First-principles data

alpha-molybdenum(IV) telluride by HSE06@PBE => theoretical Eg 1.06 eV; vs experiment: band gap = 0.94 eV (room-temperature photoluminescence)